Simulation summary

DFT-PBEsol gives FePd<sub>4</sub>Ni<sub>4</sub> (C2/m, #12) (+1% biaxial strain in the (100) plane) a lattice constant a of 8.058 Å, a lattice constant b of 3.769 Å, a lattice constant c of 7.845 Å, a density of 10.44 g/cm³, a mean distance to the nearest neighbour of 2.543 Å and a shortest distance from Fe to its first shell of neighbours of 2.589 Å.

DFT (LDA) predicts that GeSSe (P63mc) has an elastic constant C44 of 15.64 GPa and a Poisson's ratio (Hill average) of 0.285.

MS-PBEl gives C<sub>7</sub>H<sub>4</sub>Br<sub>2</sub>Se (P2<sub>1</sub>/m, #11) a calculated band gap of 1.16 eV.

DFT-PBEsol gives NiCu<sub>2</sub>Mn<sub>2</sub>O<sub>6</sub> (R3, #146) a net moment of 0.18 μB/atom.

GFN1-xTB (tight binding) predicts that VC (P63/mmc) (started as NiAs type) has a volume of 8.9 Å³/atom. Measurements on VC (Fm-3m) find a volume of 9.14 Å³/atom (diffraction).

DFT-PBEsol gives L10 FePd (P4/mmm) (remark: without LO-TO splitting) a top optical phonon of 250 cm-1.

DFT-PBEsol predicts that RuNiPtAl (F-43m, #216) has a density of states within about 0.2 eV of the Fermi level of 1.456 states/eV per atom and a mean Fermi velocity of 1.614 10⁵ m/s.

HISS+SOC predicts that BiAsS<sub>3</sub> (R3m, #160) has a calculated smallest direct gap of 1.323 eV.

evGW0+BSE predicts that SrMnWO<sub>6</sub> (P312, #149) has a binding energy of the lowest direct exciton of 1.485 eV, an energy of the lowest bright exciton of 2.918 eV and a refractive index at 589 nm with excitons of 2.291.

DFT-PBEsol predicts that NiAu<sub>3</sub>In (I4mm, #107) (at 10 GPa) has a density of states within about 0.2 eV of the Fermi level of 0.476 states/eV per atom.

DFT-PBEsol gives MgCdZnPbS4 (I-4) a hole mass (harmonic mean over directions) of 0.886 m_e.

rev-vdW-DF2 predicts that ordered SnS<sub>1.5</sub>Se<sub>0.5</sub> (P1, #1) has a volume of 24.3 Å³/atom.

DFT (r2SCAN) gives NpRh<sub>2</sub>Ge<sub>2</sub> (I4/mmm, #139) (+1.5% biaxial strain in the (110) plane, other dimensions held) a density of states within about 0.2 eV of the Fermi level of 0.531 states/eV per atom, a spin polarisation near the Fermi level of 20.19 % and a largest spin moment on one atom of 3.935 μB.

PET-OMat-S (machine-learned potential) gives GePb<sub>2</sub> (P-3m1, #164) an energy of formation of 0.20 eV/atom.

TM gives Hf<sub>2</sub>Ti<sub>2</sub>IrCu (P4/mmm, #123) (-2.4% biaxial strain in the (001) plane) a calculated band gap of 0.00 eV.

PBEsol+DMFT gives MnCr3Pt12 (Im-3m) a largest lasting moment of a d shell in the paramagnet of 3.972 μB and a largest instantaneous moment of a d shell of 4.077 μB.

HSE06+D3(BJ) predicts that C<sub>10</sub>H<sub>16</sub>N<sub>2</sub>O<sub>3</sub>S<sub>4</sub> (C2/c, #15) has a lowest optical phonon at the zone centre (negative if imaginary) of 22.85 cm⁻¹.

SCAN+rVV10 gives LiCd<sub>2</sub>AlSe<sub>4</sub> (I-4, #82) a mean electron mass of 0.19 m_e.

HSE06+D3(BJ) gives C<sub>4</sub>H<sub>4</sub>TlI<sub>3</sub>N<sub>2</sub> (P-1, #2) (+1.5% uniaxial strain along [010]) a calculated band gap of 2.93 eV.

v2-sregTM gives Y<sub>2</sub>ScFe<sub>9</sub> (R-3m, #166) a net moment of 1.55 μB/atom.

DFT-PBEsol predicts that PrSCl (P4/nmm, #129) (+1.2% shear strain between [110] and [001]) (remark: doubtful) has an energy relative to the unstrained cell of 0.348 meV/atom.

MACE-MPA-0 (machine-learned potential) gives MgHgPb<sub>2</sub>As<sub>4</sub> (I-4, #82) (remark: without LO-TO splitting) a top optical phonon of 284 cm-1.

HISS gives CsIBr (C2/m, #12) (C2/m order with 100% unlike pairs) a calculated band gap of 3.29 eV.

MGGAC predicts that LiCd<sub>2</sub>GaS<sub>4</sub> (I-4, #82) has a calculated smallest direct gap of 3.114 eV.